| Crystal | Space group | Case | experimental value | Functional | Volume [Å³ per atom] |
|---|---|---|---|---|---|
| Cd₃Mg₅Te₈ | P222 | - | - | GGA-PBEsol | 33.7 |
| hcp Zn | - | at 6 GPa | Zn (P63/mmc) at ambient pressure: volume = 15.21 Å³/atom (diffraction) | vdW-DF-cx | 13.1 |